DFT results

2H-WS2 [P63/mmc] (-4.5% uniaxial strain along [1-100], other dimensions held) was studied in r2SCAN+D3(BJ), where its theoretical min. direct gap equals 2.219 eV. When unstrained WS2 (P63/mmc) is measured, the smallest direct gap is 1.98 eV (300 K, A exciton transition energy, exciton binding not added).
Within BEEF-vdW, 1T-hafnium disulfide [P3̄m1] (ε_[112̄0] = -1.5%, uniaxial) is found to have a theoretical min. direct gap of 2.019 eV.
Within hybrid DFT (HSE06), trigonal SrZnCdF₆ [P312] is found to have a theoretical min. direct gap of 6.730 eV.
MgCu2SiSe4 [I-42m] was studied in HISS, where its theoretical min. direct gap equals 2.617 eV and its directionally averaged hole effective mass (harmonic mean) equals 0.460 m₀.
Within evGW@r2SCAN, Cs4Sn3PbSb4 [P3m1] (-2.4% biaxial strain in the (10-10) plane, other dimensions held) is found to have a theoretical min. direct gap of 0.390 eV.
Ga4Al2P3As3 [P-4m2] was studied in DFT-PBEsol, where its theoretical min. direct gap equals 1.255 eV.
monoclinic Cu2GeS3 [Cc] (+1.5% biaxial strain in the (010) plane) was studied in M06-SX, where its theoretical min. direct gap equals 1.448 eV. Measurements on unstrained Cu2GeS3 (Cc) find a band gap of 1.65 eV (powder, 295 K, quantum-efficiency edge).
Within OFR2, cubic LiGaGe [F4̄3m] (keeping the LiAlGe lattice) is found to have a theoretical min. direct gap of 0.254 eV.
Within hybrid DFT (HSE06), rhombohedral AgInSe₂ (silver indium selenide) [R3̄m] (remark: doubtful) is found to have a theoretical min. direct gap of 0.368 eV. When AgInSe2 (chalcopyrite, I-42d) is measured, the band gap is 1.24 eV.
rhombohedral ordered Mg₀.₇₅Zn₀.₂₅S [R3m] was studied in DFT (r2SCAN), where its theoretical min. direct gap equals 3.274 eV.
monoclinic B₅P₂AsBi₂ [C2] was studied in hybrid DFT (HSE06), where its theoretical min. direct gap equals 2.124 eV.
Within HISS, rhombohedral NaLuP₂O₆ [R3] is found to have a theoretical min. direct gap of 3.460 eV.
orthorhombic SnGeSi₂O₈ [Immm] was studied in hybrid DFT (HSE06), where its theoretical min. direct gap equals 4.596 eV.
Within hybrid DFT (HSE06), Mg3CdO4 [Pmm2] (on the lattice of Mg3ZnO4) is found to have a theoretical min. direct gap of 4.091 eV.
trigonal SrBePH [P3m1] was studied in hybrid DFT (HSE06), where its theoretical min. direct gap equals 3.091 eV.
B3 beryllium selenide (shear strain of +4.5% between the [001] and [110] directions) was studied in DD-RSH-CAM, where its theoretical min. direct gap equals 5.442 eV. Experiment gives unstrained BeSe (zincblende, F-43m) a smallest direct gap of 5.5 eV (direct gap at zone centre).
Within hybrid DFT (HSE06), monoclinic La₂Ti₂O₇ (lanthanum dititanate) [C2/m] is found to have a theoretical min. direct gap of 5.776 eV. When La2Ti2O7 (P21) is measured, the optical gap is 4.0 eV.
Within HISS, monoclinic In₃GaSe₃S [Cm] (ε_[001] = +1.5%, uniaxial) is found to have a theoretical min. direct gap of 1.595 eV.
Within hybrid DFT (HSE06), MgZn4Se5 [I-4] is found to have a theoretical min. direct gap of 2.650 eV.
monoclinic gallium oxide (+2.4% biaxial strain in (100), no Poisson relaxation) was studied in B3PW91, where its theoretical min. direct gap equals 4.039 eV. Experiment gives unstrained Ga2O3 (β, C2/m) a smallest direct gap of 4.9 eV (ARPES).
NaScOsH6 [F-43m] (on the lattice of NaLaOsH6) was studied in DD-RSH-CAM, where its theoretical min. direct gap equals 4.058 eV.
orthorhombic HfSi₂GeO₈ [Cmm2] was studied in hybrid DFT (HSE06), where its theoretical min. direct gap equals 4.664 eV.
orthorhombic lanthanum tantalate (biaxially strained by +3% in the (100) plane) was studied in rev-vdW-DF2, where its theoretical min. direct gap equals 3.695 eV.
trigonal HfZrPtSe₆ [P3m1] was studied in hybrid DFT (HSE06), where its theoretical min. direct gap equals 1.485 eV.